Calculated properties

Compound	Symmetry	Case	Functional	Remark	Result	lab value
InGa5NSb5	Pmm2	-	HSE	-	calculated energy band gap 0.00 eV	-
NiAs-type CrTe	-	[1-100]–[0001] shear strain: +5.4%	LDA (VWN)	-	calculated energy band gap 0.00 eV	unstrained CrTe (B8_1 (NiAs type), P63/mmc): band gap 0 eV (metallic, no gap)
RbGaO2	Fd-3m	-	PET-OMat-S (machine-learned potential)	-	volume 18.9 Å³ per atom	-
ordered In0.5Ga0.5N	P3m1	+1.2% [0001] uniaxial strain	HSE06@PBE	-	calculated direct gap Eg,dir 1.261 eV	In0.5Ga0.5N (alloy, wurtzite, P63mc): band gap 1.75 eV (film, 295 K, optical absorption)
CrTaN2	P4/mmm	-	GGA-PBE	-	mass per unit volume 10.84 g cm⁻³; average nearest-neighbor distance ⟨dNN⟩ 2.131 Å; a-axis length 3.063 Å; unit-cell parameter c 4.261 Å; mean Cr-site bond distance (CN = 6) 2.154 Å	-
In6GaPAs6	Imm2	[010]–[001] shear strain: +3.6%	SevenNet-0+D3(BJ) (machine-learned potential)	-	strain energy 2.456 meV/atom; shear stress 0.802 GPa	-
CoZn	P-6m2	biaxial ε∥ = +2.25%, (0001) plane	revPBE	-	net spin moment 0.71 μB/atom	-
La2VMoN4	P-6m2	+3% biaxial strain in the (0001) plane	WC	-	N(E) within ~0.2 eV of EF 0.423 states/eV per atom	-
ordered In0.5Ga1.5O3	Cm	(010) plane strained biaxially by +4.5%, remaining dimensions unchanged	GGA-PBE	doubtful	direction-averaged hole mass mh (harmonic mean) 5.715 m₀; strain energy 42.59 meV/atom	-
HfTa2CN2	P3m1	-	SevenNet-0 (machine-learned potential)	-	G_VRH 82.12 GPa; E_Hill 225.8 GPa; stiffness matrix element C11 404.3 GPa; stiffness matrix element C12 240.4 GPa; stiffness matrix element C13 258.2 GPa; stiffness matrix element C33 384.1 GPa	-
LiCuIn2Se4	I-4	-	MACE-MPA-0+D3(BJ) (machine-learned potential)	-	volume 24.8 Å³ per atom	-
Sr3PdMnO6	R-3c	-	PBE+U	-	a-axis length 9.740 Å; unit-cell parameter c 11.35 Å	-